Calculated properties

orthorhombic Al3AsPSb (No. 21) was studied in r2SCAN, where its lattice constant a equals 5.774 Å, its lattice constant b equals 17.32 Å, its lattice constant c equals 5.775 Å, its density equals 3.550 g/cm³, its mean distance to the nearest neighbour equals 2.458 Å and its shortest distance from Sb to its first shell of neighbours equals 2.611 Å.

WZ indium monophosphide was studied in LDA (remark: without LO-TO splitting), where its top optical phonon equals 336 cm-1. In experiments on InP (F-43m), the highest zone-centre phonon is 304 cm⁻¹ (at room temperature, by Raman scattering, on a single crystal).

Within TASK, trigonal HgMg4Te6Zn (No. 156) is found to have a hole mass (harmonic mean over directions) of 0.333 m_e.

Within r2SCAN, MoFe8 (I4/mmm) (on the lattice of MoCr8) (remark: doubtful; without LO-TO splitting) is found to have a top optical phonon of 322 cm-1.